Simulation summary

Formula  Space group  Case  Theory  Remark  Result  observed
Ge₂SSe  -  neutral Ge antisite on the S site (Ge_S) in a sheet, 36-atom cell  PBEsol  doubtful  work function φ 4.5 eV  -
Cs4LiAgV2O8  Cm  -  PBEsol  -  mean atomic volume 19 A^3/atom  -
TiSiO4  P2/c  (001) surface, 6.7 Å film  PBEsol+U  doubtful: it includes the strain energy of another functional's geometry  surface energy per unit area 1.3 J/m^2  -
GeO₂ (germania)  P6₄22  -  PBE  -  E_f -1.6 eV atom⁻¹  GeO2 (phase not stated): formation enthalpy -580 kJ/mol (298 K)
YInSSe₂  R3m  2D slab, 2 layers  PBE+D3(BJ)  doubtful  IP 6.9 eV  -
GaAl₅As₆  P3m1  Si replacing Ga (Si_Ga), 1 in 4  PET-OMat-S (machine-learned potential)  -  substitution energy 1.0 eV  -
thortveitite-type cadmium pyroarsenate  -  -  MACE-MPA-0+D3(BJ) (machine-learned potential)  -  mean atomic volume 14 A^3/atom  volume 13.55 Å³/atom (293 K, diffraction)
YNbO₄ (yttrium niobate)  P2/c  neutral H interstitial (Hᵢ), 24-atom cell, from the pure elements  PET-OMat-S (machine-learned potential)  -  energy of formation 0.9 eV  -
face-centered tetragonal indium (001)  -  11.3 Å film  PBEsol  -  calculated energy band gap 0.0 eV  bulk In (I4/mmm): band gap 0 eV (a metal, no gap)
HfTa₃C₄  R-3m  neutral Hf antisite on the Ta site (Hf_Ta), under +3% of biaxial strain in the (111) plane, 32-atom cell  r²SCAN  -  near-Fermi-level density of states (DOS, window half-width ≈ 0.4 eV) 0.298 states/eV per atom  -
BiSbSTe2  R3m  -  HSE06@PBE  -  calculated direct band gap 0.707 eV  -
La3Sn  Pm-3m  (111) surface, 11.7 Å film  PET-OMat-S (machine-learned potential)  -  surface energy per unit area 0.7 J/m^2  -
GeSi5  Imm2  (010) surface, 11.6 Å film, hydrogen-capped  HSEsol  -  electron affinity (EA) 3.5 eV  -
PbSnSe2Te  R3m  I substituting for Te, 1 in 7  r2SCAN+rVV10  -  near-Fermi-level density of states (DOS, window half-width ≈ 0.4 eV) 0.419 states/eV per atom  -
Sn₂CdSeTe₂  P2₁/m  -  LDA  doubtful: it includes the strain energy of another functional's geometry  E_f -0.3 eV atom⁻¹  -
TiTaO₄  I-4m2  -  MACE-MPA-0 (machine-learned potential)  -  wavenumber of the lowest-lying optical phonon at the Brillouin zone centre (negative if imaginary) 63.91 cm⁻¹  -
ZnGeN₂ (zinc germanium nitride)  P3m1  C replacing N (C_N) (next to 1 Ge and 3 Zn), 1 in 18  HSE03  doubtful: the moment doesn't fit the electron count, so bands are partly filled on this k-mesh  calculated energy gap between occupied and unoccupied states 0.000 eV; net spin magnetic moment per cell 1.249 μ_B; largest atomic spin magnetic moment 0.318 μ_B  -
MoNi (110)  P4/mmm  11.1 Å film  PBEsol  -  near-Fermi-level density of states (DOS, window half-width ≈ 0.2 eV) 1.020 states/eV per atom  -
KNO3  R3m  -  revTPSS  doubtful: it includes the strain energy of another functional's geometry  E_f -0.9 eV atom⁻¹  KNO3 (Pnma): formation enthalpy -494.5 kJ/mol (298.15 K, National Bureau of Standards evaluation of thermochemical measurements)
Ge₂Si  P3m1  Al replacing Si (Al_Si) (site 1 of 2), under +4.5% of biaxial strain in the (0001) plane ({111} on the underlying cubic axes), 1 in 8  PBEsol  -  unit-cell parameter a 4.138 Å; length of lattice vector c 9.537 Å; average of the 4 shortest interatomic distances from the doping site 2.502 Å; volume change per atom 0.406 %  -
BaCaTiRuO₆  Pmmm  -  LDA  -  bulk modulus B_0 209 GPa  -
Sc₅AlN₆ (100)  C2/m  9.4 Å film  PBE  -  IP 3.3 eV  -
CoNiGeSi (010)  Pmn2₁  10.6 Å film  PBE  -  average nearest-neighbour interatomic distance 2.322 Å; film thickness measured between the outermost atomic centers 9.897 Å; shortest interatomic distance d_min 2.272 Å  -
InScGa₂O₆  R3  Al replacing Sc (Al_Sc), 1 in 4  r²SCAN  -  unit-cell parameter a 5.157 Å; length of lattice vector c 13.91 Å; average of the 6 shortest interatomic distances from the doping site 1.976 Å; volume change per atom -1.854 %  -